DFT results

We ran r²SCAN+rVV10 on (NO2F)(ClF5) in Cmc21 and found that its ρ_calc is 2.45 g/cm3, its E_hull (compound itself excluded from the hull) is 5 meV atom⁻¹ and its atomization energy per atom is 2.35 eV per atom.
When KCuTe in P63/mmc is calculated with r²SCAN+rVV10, at 300 K with vibrations, the vibrationally corrected r²SCAN volume at 300 K is 28.49 Å³/atom. Experimentally, it has a volume of 28.57 Å³/atom (diffraction).
When InZrSc2 in P4/mmm is calculated with r2SCAN meta-GGA, the maximum atomic magnetic moment μ_max is 0.83 μB, the magnetisation μ_0M is 0.30 T, the spin polarization ratio at the Fermi energy (absolute value) is 12 % and the min(E_non-FM) − E_FM is 30.2 meV per magnetic atom.
When LuRb2CsF6 in Fm-3m is calculated with HSE06 hybrid DFT, the computed energy gap is 7.01 eV.
When CaNiZnSi2 in I-4m2 is calculated with phonons alone in PBEsol, at 300 K, the 300 K mean free path of conduction electrons is 12.6 nm.
When Ga2SrI4 in C2/m is calculated with DD-RSH-CAM with spin-orbit coupling, the computed energy by which the lowest direct gap exceeds the band gap with the DD-RSH-CAM functional is 0.11 eV.
When PdBrCl in P21 is calculated with rev-vdW-DF2, the volume is 24.0 Å³/atom.
We ran r²SCAN+rVV10 on B2 AlPt and found that its volume is 14.3 Å³/atom.